rock-salt magnesium telluride | GAM | volume: 27.7 Å³ per atom [experiment: MgTe (P63mc): volume 32.42 Å³/atom (diffraction)]
Pb2ZnSeS2 (C2/c) | GGA-PBEsol | volume: 23.4 Å³ per atom